Task: estimate the DFT-PBEsol result for a neutral Sn vacancy in A15 Nb3Sn (Pm-3n) (32-atom cell) (remark: doubtful: the average over energy may be far from the value at the Fermi level itself, and can even change the other way).
Answer: DOS within ~0.4 eV of E_F 1.177 states/eV per atom

Q: What does DFT-HSE06 give for the (110) surface of PbCl2 (Fm-3m) (4.9 Å film)?
A: The computed bandgap is 4.6 eV.
When bulk PbCl2 (orthorhombic, Pnma) is measured, the band gap is 4.86 eV (5 K, from n=1 and n=2 excitons, assumed hydrogenic, exciton series).

Q: What does SCAN give for Ti2CN (Imm2) (remark: doubtful)?
A: The DOS within ~0.4 eV of E_F is 0.553 states/eV per atom.

Q: What does DFT-PBEsol give for the (010) surface of Li2AgCl3 (Immm) (10.5 Å film)?
A: The computed bandgap is 3.0 eV.

Q: What does DFT (LDA) give for ordered CdS0.5Se0.5 (P4/mmm)?
A: The computed HOMO-LUMO gap is 0.000 eV.

Task: estimate the DFT-PBEsol result for the neutral vacancy in fcc indium (27-atom cell).
Answer: DOS within ~0.4 eV of E_F 0.511 states/eV per atom

Task: estimate the PBEsol+D3 result for the (100) surface plane of gallium(III) sulfide (Ga2S3) (Imm2) (9.1 Å film).
Answer: IP 5.8 eV

Q: What does DFT-PBE give for a (001)-oriented monoclinic GaAlO3 surface (C2/m) (11.1 Å film)?
A: The IP is 6.6 eV.

Q: What does PBE+D3(BJ) give for a neutral Mo vacancy (site 2 of 3) in ordered W0.25Mo0.75S2 (Pmm2) (24-atom cell, from the pure elements)?
A: The ΔE_f is 6.9 eV.

Task: estimate the DFT-PBEsol result for a two-dimensional crystal of TiSnS4 (P2/m) (2 layers) (remark: doubtful).
Answer: E_vac − E_F 6.4 eV

Q: What does Tersoff (force field) give for diamond cubic Si (Fd-3m)?
A: The Voigt–Reuss–Hill shear modulus is 51.67 GPa, the VRH-averaged elastic modulus E is 131.8 GPa, the elastic modulus C11 is 142.5 GPa, the elastic modulus C12 is 75.40 GPa, the elastic modulus C44 is 69.01 GPa and the Poisson's ratio (Voigt–Reuss–Hill average) is 0.275.
In the lab, it shows a shear modulus of 66.2 GPa, a Young's modulus of 162 GPa, a C11 of 167 GPa, a C12 of 64 GPa (single crystal, 300 K), a C44 of 80 GPa (cubic, single crystal, 298 K, adiabatic) and a Poisson's ratio of 0.23 (polycrystal).

Task: estimate the DFT-r2SCAN result for a (010)-oriented ordered Ge0.75Si0.25 surface (Imm2) (6.5 Å film, hydrogen-capped).
Answer: CBM depth below vacuum 3.5 eV

Task: estimate the PBE+D3(BJ) result for a two-dimensional crystal of 3R-molybdenum diselenide (4 layers) (remark: doubtful).
Answer: CBM depth below vacuum 4.2 eV

Q: What does DFT-PBEsol give for epsilon-FeSi (P213)?
A: The cell volume per atom is 11 Å^3/atom.

Q: What does r2SCAN+rVV10 give for a neutral Al vacancy (site 3 of 4) in ordered AlSe0.75S0.25 (P3m1) (32-atom cell, from the pure elements) (remark: doubtful: it includes the strain energy of another functional's geometry)?
A: The ΔE_f is 2.9 eV.

Q: What does PBE+D3(BJ) give for P substituting for Se (next to 1 In and 2 Sb) in InSb3Se2Te4 (P1) (1 in 6)?
A: The lattice parameter along the a axis is 4.150 Å, the b is 7.237 Å, the cell length c is 9.998 Å, the average nearest-neighbor distance at the 3-coordinate dopant site is 2.630 Å and the relative change in mean atomic volume is -1.494 %.

Task: estimate the DFT-PBE result for a neutral Si-on-Ge antisite (2-fold site) in TaSi3C2Ge2 (Pm) (32-atom cell).
Answer: DOS within ~0.4 eV of E_F 0.215 states/eV per atom

Task: estimate the DFT-PBE result for a (11-20)-oriented CdSiNSb surface (P3m1) (9.8 Å film).
Answer: computed smallest direct gap 0.676 eV

Q: What does DFT-r2SCAN give for Zr6FeS2 (P-62m)?
A: The density ρ is 6.734 g/cm3, the ⟨d_NN⟩ is 2.694 Å, the lattice parameter along the a axis is 7.356 Å, the cell length c is 3.512 Å and the average distance between S and its 9 nearest neighbours is 2.816 Å.

Task: estimate the HSE06@PBE result for a two-dimensional crystal of ordered GaTe0.5Se0.5 (R3m) (2 layers).
Answer: computed bandgap 1.6 eV
Experiment gives GaTe0.5Se0.5 (alloy, monoclinic, C2/m) a band gap of 1.8 eV (nanostructure, photoluminescence).

Q: What does DFT-HSE06 give for a (001)-oriented monoclinic silver telluride surface (11.4 Å film)?
A: The computed bandgap is 0.4 eV.
Measurements on bulk Ag2Te (P21/c) find a band gap of 0.06 eV.

Task: estimate the DFT (LDA) result for the (11-20) surface of LiIr (P-6m2) (4.0 Å film).
Answer: E_vac − E_F 3.6 eV

Q: What does WC+SOC give for a (001)-oriented rock-salt hafnium carbide surface (Fm-3m) (7.0 Å film)?
A: The computed bandgap is 0.0 eV.

Task: estimate the HSE06@PBE result for a two-dimensional crystal of Al8Te4SeS3 (remark: doubtful).
Answer: CBM depth below vacuum 3.5 eV